First-principles data

At the DFT-r2SCAN level, BaTe2 (I4/mcm) shows a volume of 40 Å³ per atom.
At the DFT-r2SCAN level, C15 MgZn₂ (Fd3̄m, No. 227) shows a volume of 16 Å³ per atom. As measured, MgZn2 (P63/mmc) has a volume of 16.23 Å³/atom (diffraction).
At the DFT-r2SCAN level, tetragonal Ir1 Zr4 (I4/m, No. 87) shows a volume of 21 Å³ per atom.
At the r2SCAN+rVV10 level, SrHfSiO5 (C2/c) shows a volume of 13 Å³ per atom.
At the DFT-HSE06 level, orthorhombic Ba1 O3 Sr2 (Immm, No. 71) shows a volume of 18 Å³ per atom.
At the DFT-r2SCAN level, orthorhombic N6 Sm1 Ti4 (Cmcm, No. 63) shows a volume of 11 Å³ per atom.
According to r2SCAN+rVV10, tetragonal Ag1 Cu2 Nb1 Se4 (P4̄2m, No. 111) has a volume of 24 Å³ per atom.
According to r2SCANh, orthorhombic Bi3 Ga1 O6 (Cmc2₁, No. 36) has a volume of 15 Å³ per atom.
According to DFT-r2SCAN, orthorhombic Ir1 N1 Zr3 (Cmcm, No. 63) has a volume of 17 Å³ per atom.
According to DFT-r2SCAN, CaBiTaO5 (Pbca) has a volume of 14 Å³ per atom.
According to DFT-r2SCAN, VIr5 (Cmmm) has a volume of 14 Å³ per atom.
At the vdW-DF3-opt2 level, Pb3Bi2Se6 (R-3m) shows a volume of 29 Å³ per atom.
At the DFT-r2SCAN level, triclinic Fe1 P4 Si4 (P1, No. 1) shows a volume of 16 Å³ per atom.
At the DFT-r2SCAN level, monoclinic C4 In1 Nb8 (C2/m, No. 12) shows a volume of 15 Å³ per atom.
According to DFT-PBEsol, monoclinic In1 Te4 Zr2 (P2/m, No. 10) has a volume of 32 Å³ per atom.
At the r2SCAN+rVV10 level, monoclinic S4 Si1 Sr2 (P2₁/m, No. 11) shows a volume of 24 Å³ per atom.